First-principles data

When Ti$_2$Mo$_4$Ge$_3$C$_3$ (C2/c) is calculated with r2SCAN, the mean Bader effective charge Q$_B$ of Ti is 1.53 e, the mean Bader effective charge Q$_B$ of Mo is 0.97 e, the mean Bader effective charge Q$_B$ of Ge is -0.69 e and the mean Bader effective charge Q$_B$ of C is -1.63 e.
As measured, CsPbBr3 (Pnma) has a Young's modulus of 15.8 GPa, a density of 4.86 g/cm³ (orthorhombic) and a bulk modulus of 17.5 GPa (orthorhombic perovskite, 300 K, high-pressure synchrotron powder XRD). When orthorhombic CsPbBr$_3$ is calculated with r²SCAN+rVV10, the shear elastic modulus is 8.7 GPa, the modulus of elasticity is 22.7 GPa, the Poisson ratio is 0.30, the ρ$_{calc}$ is 5.23 g/cc, the bulk modulus (K) is 18.7 GPa and the Ranganathan–Ostoja-Starzewski anisotropy index is 0.36.
When CaSeO$_3$ (Pnma) is calculated with HSE06, the calculated direct band gap is 5.84 eV and the bandgap calculated with spin–orbit coupling (SOC) is 5.64 eV.
When SrAu$_2$Sn$_2$ (I4/mmm) is calculated with r2SCAN, the optical reflectivity R at 450 nm is 41 %, the optical reflectivity R at 550 nm is 56 %, the optical reflectivity R at 633 nm is 70 % and the optical reflectivity R at 650 nm is 72 %.